1. LiNbO3-type ZnSnO3 in R3c, +4.5% uniaxial strain along [1-100]: r2SCAN meta-GGA atomic volume 11.4 Å^3/atom
2. LaLu2Y3Bi6 in C2/m: DFT (PBEsol) density of states within about 0.4 eV of the Fermi energy 0.177 states/eV per atom, Hill-averaged shear modulus G<sub>H</sub> 32.13 GPa, VRH Young's modulus 81.44 GPa, frequency of the highest optical mode at Γ in the computed cell 163.0 cm-1, LaYBi<sub>2</sub>–LuYBi<sub>2</sub> mixing energy (R-3m endmembers as reference) 9.647 meV atom⁻¹, Poisson's ratio ν<sub>H</sub> in the Hill approximation 0.267
3. tantalum monosulfide (TaS) in I4<sub>1</sub>md: r²SCAN+SOC atomic volume 15.3 Å^3/atom
4. fct CoPt, uniaxially strained by +1.2% along [110]: DFT (PBEsol) density of states within about 0.2 eV of the Fermi energy 1.114 states/eV per atom, average Fermi velocity 3.896 10⁵ m/s, spin polarization near E<sub>F</sub> -61.94 %, highest spin moment of any atom 1.873 μ_B, strain-induced change in total energy 1.384 meV atom⁻¹, stress along the uniaxial loading direction (positive for tension) 2.782 GPa; vs experiment: CoPt (P4/mmm): ordered moment 1.7 μB (for Co, on a powder)